compound, space group, system, functional, remark, result, experiment
BaCu2, "P6/mmm, no. 191", -, mBEEF, -, volume 25.1 Å³ per atom, -
aluminum (Al), -, -3.6% [111] uniaxial strain, DFT (PBEsol), -, "density of states within about 0.2 eV of the Fermi level 0.376 states/eV per atom; mean Fermi velocity 14.87 10⁵ m/s; Drude plasma energy (mean over directions) 12.46 eV; Drude plasma energy (in the basal plane) 12.68 eV; Drude plasma energy (along c) 12.00 eV; resistivity times mean free path, ρλ (mean over directions) 4.997 10⁻¹⁶ Ω m²", "unstrained Al (Fm-3m): plasma energy = 14.76 eV (Drude fit to measurements, epsilon infinity taken as 1), plasma energy = 14.8 eV, plasma energy = 14.76 eV (Drude parameter), product of resistivity and mean free path = 7.6 10⁻¹⁶ Ω m² (single crystal, by Fuchs' model, residual resistivity against thickness)"
AuRhO2, P63/mmc, -, N12, -, volume 12.6 Å³ per atom, -
Y2In2Se, "R-3m, no. 166", -, PET-OMat-S (machine-learned potential), -, formation energy -0.88 eV per atom, -
LiAuH2, R-3m, -, DFT (PBEsol), -, elastic constant C44 21.87 GPa; Poisson's ratio (Hill average) 0.284; longitudinal speed of sound in a polycrystal 2.918 km/s; transverse speed of sound in a polycrystal 1.602 km/s; elastic Debye temperature 246.6 K, -
In2Ga2NSb3, "P3m1, no. 156", constrained to the In2Al2NSb3 lattice, r2SCAN meta-GGA, -, mean distance to the nearest neighbour 2.486 Å; mean distance from the Ga site to its 4 nearest neighbours 2.627 Å, -
Cs2RbKF4, P2/m, -, WC, -, mean electron effective mass 0.45 electron masses, -
Li3CeBi2, "P-3m1, no. 164", "biaxial ε_∥ = +0.75%, (10-10) plane", HISS, -, computed band gap 0.42 eV, -
IrSb, "P63/mmc, no. 194", +2.4% [1-100] uniaxial strain, DFT (PBEsol), -, lattice constant a 4.075 Å; lattice constant c 5.510 Å; density 13.43 g/cm³; mean distance to the nearest neighbour 2.704 Å; shortest distance from Ir to its first shell of neighbours 2.704 Å; longest distance from Ir to its first shell of neighbours 2.755 Å, "unstrained IrSb (P63/mmc): a = 3.978, c = 5.521 Å"
Pt3Cd, Pm-3m, -0.8% biaxial strain in the (001) plane, HSE06 hybrid DFT, without LO-TO splitting, highest zone-center phonon frequency 194 cm⁻¹, -
magnesium sulphide (MgS), "R3m, no. 160", -, HISS, -, computed band gap 5.09 eV, -
SrCo2Ge2, Fmmm, -, DFT (PBEsol), -, volume 16.9 Å³ per atom, -
HfSn2, I4/mmm, -, DFT-LDA, doubtful: it includes the strain energy of another functional's geometry, formation energy -0.23 eV per atom, -
Sr4SeS3, "Cmmm, no. 65", -, TASK, -, computed band gap 3.86 eV, -
elpasolite (NaK2AlF6), -, -, HSE06 hybrid DFT, -, computed smallest direct gap 9.281 eV, -
Ti4ZnInO2, "P-6m2, no. 187", "biaxial ε_∥ = -2.4%, (10-10) plane", DFT (PBEsol), -, computed band gap 0.00 eV, -